r²SCAN gives cubic Zr16N15 (Im-3m) a bulk modulus of 251 GPa.

r2SCAN+U+rVV10 gives CuO (P42/mmc) (remark: not an altermagnet) a spin polarisation of a current along its best direction of 0.00 %, a largest altermagnetic splitting of 0.00 eV and a mean altermagnetic splitting of 0.000 eV.

a Pourbaix diagram (r2SCAN, with tabulated energies of ions and oxides) predicts that cubic nickel disilicide (NiSi2) (Fm-3m) (pH: 14) has a driving force to decompose in water at pH 14 and 0 V of 2.54 eV per atom, a share of its atoms other than O and H that dissolve or leave as gas at pH 14 and 0 V of 67 % and a volume of the solids with oxygen that it turns into at pH 14 and 0 V, over its own of 0.0.

r2SCAN+U gives rhombohedral neodymium orthoferrite (NdFeO3) (R-3c) a formation energy of -2.78 eV/atom. Experiment gives NdFeO3 (Pnma) a formation enthalpy of -1362 kJ/mol (298.15 K).

r2SCAN+rVV10 gives La2Yb2Te5 (P-4m2) (remark: the magnetic order is undecided) a largest atomic moment of 0.14 μB, a magnetisation of 0.01 T and a size of the spin polarisation at Fermi level of 90 %.

r²SCAN predicts that triclinic MoZr2CuN4 (P-1) has a volume of 12.4 Å³/atom.

r²SCAN gives Ni3Mo5N8 (P63/mmc) a formation energy of -0.32 eV/atom.

r2SCAN+U gives orthorhombic MgCu2O4 (Imma) a magnetic moment of 0.56 μB/atom.

r²SCAN gives monoclinic MoY2N3 (C2/c) a volume of 13.9 Å³/atom.

r²SCAN predicts that the (110) surface of orthorhombic boron trioxide (B2O3) (Pbcn) has an ionization potential of 8.23 eV.

r²SCAN predicts that hexagonal InCr2C (P6_3/mmc) has a bulk modulus of 122 GPa.

r2SCAN+U predicts that trigonal TiAlGaSc15Fe3Cu15O38N (P3) has a formation energy of -2.54 eV/atom.

r²SCAN predicts that rhombohedral IrCd3O6 (R-3) has a magnetic moment of 0.00 μB/atom.

r²SCAN predicts that Ta4C3 (R-3m) has a bulk modulus of 303 GPa.

r²SCAN predicts that monoclinic W3SiN5 (C2/m) has a density of 11.33 g/cm³, an energy above competing phases of 62 meV/atom, a cohesive energy of 6.52 eV/atom and a states at Fermi level of 0.14 per eV per atom.

r²SCAN gives triclinic MoBa3OSe4 (P-1) a calculated band gap of 0.48 eV.